| Crystal | Symmetry | Case | Functional | Remark | Calculated E_g^dir [eV] | measured |
|---|---|---|---|---|---|---|
| Ag2GeS3 | Cc | - | HSE06 | - | 1.582 | Ag2GeS3 (Cmc21): smallest direct gap 2.13 eV (powder, UV-vis diffuse reflectance) |
| CH6N4O4 | P2_1/c | external pressure of 2 GPa | DD-r²SCANH | doubtful: the step to a band edge, which was taken from another method's bands, may not hold here | 5.145 | - |